Simulation summary

We ran PET-OMat-S (machine-learned potential) on HfIrNiSi3 [#160] and found that its B0 is 163 GPa.
When Ti2ZnCdMg4 [#123] (superlattice period 1 + 1) is calculated with SevenNet-0 (machine-learned potential) (remark: not the ground state), the formation energy from the elements is 0.1 eV/atom.
When Mo2CoPt [I4/mmm] is calculated with PBEsol, the atomic volume is 14 Å3/atom.
We ran PBEsol+D3(BJ) on Ba4CuAuAs2 [#123] (superlattice period 1 + 1) and found that its theoretical band gap is 0.2 eV.
We ran r2SCAN on MgYCuAsP [#156] (superlattice period 1 + 1) and found that its orientationally averaged effective hole mass (harmonic average) is 0.348 m_e, its Hill shear modulus is 51.57 GPa, its isotropic Young's modulus in the Voigt–Reuss–Hill (VRH) scheme is 129.0 GPa, its c11 is 166.1 GPa, its c12 is 52.36 GPa and its c13 is 50.70 GPa.
When AlYAg2 [#225] is calculated with PET-OMat-S (machine-learned potential), the atomic volume is 20 Å3/atom.
When RbAuC2 [P4/mmm] is calculated with r2SCAN+D3(BJ) (remark: doubtful: it includes the strain energy of another functional's geometry), the formation energy from the elements is 0.2 eV/atom.
We ran MACE-MPA-0 (machine-learned potential) on Cu2AuGaSe2S2 [#42] (superlattice period 1 + 1) and found that its atomic volume is 21 Å3/atom.
We ran r2SCAN on Au4In4SnBi [#156] (superlattice period 2 + 2) and found that its atomic volume is 25 Å3/atom.
We ran HSE12 on CaLaTe2 [#123] and found that its atomic volume is 33 Å3/atom.
We ran r2SCAN on ordered Si0.5Ge0.5O2 [#17] (superlattice period 2 + 2) and found that its average electron effective mass is 0.58 m_e.
When SrCaPd2Ga [#5] (superlattice period 1 + 1) is calculated with r2SCAN+D3(BJ) (remark: doubtful: it includes the strain energy of another functional's geometry), the formation energy from the elements is -0.7 eV/atom.
When Cs2Al2BiAsH2 [#156] (superlattice period 1 + 1) is calculated with HISS, the atomic volume is 27 Å3/atom.
We ran MACE-MPA-0 (machine-learned potential) on ZnSnAsP [P-4] (2 + 2 superlattice) and found that its formation energy from the elements is -0.2 eV/atom.
We ran MS1 on Ba2Sr2SeSTe2 [#6] (superlattice period 2 + 2) (remark: doubtful: it includes the strain energy of another functional's geometry) and found that its formation energy from the elements is -2.0 eV/atom.
Experimentally, PbTe (Fm-3m) has a volume of 29.18 Å³/atom (diffraction). When PbTe [P63/mmc] is calculated with PET-MAD-S 1.6 (machine-learned potential), the atomic volume is 35 Å3/atom.
In experiments on V3Si (Pm-3n), the volume is 13.15 Å³/atom (diffraction). We ran HSE06 on cubic trivanadium silicide and found that its atomic volume is 13 Å3/atom.
When PtAlIn [#123] (superlattice period 2 + 2) is calculated with HSE06, the electronic DOS in a window of about ±0.4 eV centered on the Fermi energy is 0.325 states/eV per atom.
When IrSn (P63/mmc) is measured, the volume is 19.05 Å³/atom (diffraction). When NiAs-type IrSn [#194] is calculated with r2SCAN, the atomic volume is 19 Å3/atom.
We ran r2SCAN on SrAsH [#160] and found that its lattice parameter a is 4.766 Å, its unit-cell edge length c is 10.25 Å, its density is 4.040 g/cm3, its average distance from each atom to its closest neighbor is 1.947 Å and its average distance from Sr to its 3 nearest neighbors is 2.757 Å.
When ordered WSi0.5Ge1.5 [#38] is calculated with r2SCAN, the electronic DOS in a window of about ±0.4 eV centered on the Fermi energy is 0.191 states/eV per atom, the Hill shear modulus is 168.3 GPa, the isotropic Young's modulus in the Voigt–Reuss–Hill (VRH) scheme is 394.4 GPa, the VRH Poisson's ratio is 0.172, the polycrystalline P-wave velocity is 6.050 km/s and the polycrystalline transverse sound velocity is 3.809 km/s.
When YScTi4Co2 [#6] (superlattice period 1 + 1) is calculated with r2SCAN, the atomic volume is 18 Å3/atom.
We ran PBEsol on MgNd2CoCd [P4/mmm] and found that its atomic volume is 25 Å3/atom.
When Sr3Pb3N2Bi2 [#164] (superlattice period 2 + 2) is calculated with PBEsol, the atomic volume is 27 Å3/atom.